| crystal | symmetry | system | method | remark | result | experiment |
|---|---|---|---|---|---|---|
| CoNi5 | P4/mmm | - | LDA | - | density of states within about 0.2 eV of the Fermi level 1.415 states/eV per atom; spin polarisation near the Fermi level -75.48 %; largest spin moment on one atom 1.620 μB | - |
| As2SSe2 | P-1 | Si(As) defect (next to 3 Se), 1 of 12 replaced | HSE06+D3(BJ) | doubtful: it includes the strain energy of another functional's geometry | substitution energy 0.15 eV | - |
| MgSc2Pt2 | P4/mbm | (100) surface, 7.5 Å film | r²SCAN | doubtful | density of states within about 0.2 eV of the Fermi level 0.788 states/eV per atom | - |
| CuPt2Si2Sr | P-3m1 | - | r²SCAN | - | volume 18.2 Å³/atom | - |
| CGaTa2 MAX phase | - | Ag(Ta) defect, 1 of 16 replaced | r²SCAN | - | density of states within about 0.4 eV of the Fermi level 0.333 states/eV per atom | - |
| double perovskite AlO6Sr2Ta | Fm-3m | Cd(Ta) defect, 1 of 4 replaced | PBEsol | doubtful | substitution energy 12.65 eV | - |
| Cs2K3CuBi2 | R3m | - | PBEsol | - | longitudinal speed of sound in a polycrystal 2.231 km/s; transverse speed of sound in a polycrystal 1.171 km/s; elastic Debye temperature 114.7 K | - |
| Ca2Ga4PtZn3 | P-4m2 | - | HSE12s | doubtful | density of states within about 0.4 eV of the Fermi level 0.328 states/eV per atom | - |
| wurtzite BP | P63mc | (10-10) surface, 13.8 Å film | PBEsol | - | electron affinity 4.54 eV | - |
| (11-20) AlHSiSr surface | P3m1 | film 4.2 angstroms in thickness | PBEsol | - | electron affinity 3.32 eV | - |
| ordered Hf1.5Ti0.5IrAl8 | I4mm | - | r²SCAN | - | volume 16.6 Å³/atom | - |
| Pb3Yb | - | (111) film, roughly 8 Å in thickness, outermost Pb sites occupied by In | HSE06 | doubtful | work function 3.60 eV | - |
| (010) Al4CuNi2 surface | Amm2 | film 6.9 angstroms in thickness | PBEsol | - | surface energy 2.04 J/m2 | - |
| ordered Ba0.5Sr0.5FeO3 | P4/mmm | neutral V(Ba) defect, supercell size: 40 atoms | HSE06 | - | largest spin moment on one atom 3.642 μB | - |
| Ni3Si | Pm-3m | (311) surface, 6.3 Å film | LDA | - | work function 4.93 eV | - |
| Cu2FeRh | I-4m2 | - | PBEsol | - | net magnetic moment 0.88 μB/atom | - |
| P2Ru2Tb | I4/mmm | - | r²SCAN | - | density of states within about 0.2 eV of the Fermi level 0.535 states/eV per atom; spin polarisation near the Fermi level -34.32 %; largest spin moment on one atom 5.983 μB | - |
| orthorhombic perovskite NaO3Os | - | - | r²SCAN | - | lattice constant a 5.371 Å; lattice constant b 7.535 Å; lattice constant c 5.309 Å; density 8.075 g/cm³; mean distance to the nearest neighbour 2.002 Å; shortest distance between two atoms 1.931 Å | a = 5.383, b = 7.576, c = 5.324 Å (powder, X-ray diffraction at ambient conditions, on the paper's own axes) |
| brownmillerite Al2Ca2O5 | - | Se(Al) defect (4-fold site), 1 of 8 replaced | r2SCAN+rVV10 | - | theoretical gap between filled and empty levels 1.022 eV | - |
| HgPb2S3 | C2/m | - | PET-OMAD-S (machine-learned potential) | without LO-TO splitting | highest zone-center phonon frequency 274 cm-1 | - |
| hexagonal B2Mg | - | - | rMS-RPBEl | doubtful: it includes the strain energy of another functional's geometry | formation energy -0.13 eV/atom | formation enthalpy -55.66 kJ/mol (calorimetry) |
| β-InSe | P63/mmc | Re substituting for Se, 6.25% Re | PBEsol+SOC | doubtful: the moment doesn't fit the electron count, so bands are partly filled on this k-mesh | net spin moment of the cell 2.897 μB; largest spin moment on one atom 2.140 μB; largest orbital moment on one atom, in size 0.277 μB | - |
| KTlCl2 | R-3m | neutral Cl interstitial, 28-atom cell | r²SCAN | - | net spin moment of the cell 1 μB; largest spin moment on one atom 0.172 μB | - |
| (010) AsCoS surface | Pmn21 | film 13.6 angstroms in thickness | HSE06 | - | work function 4.67 eV | - |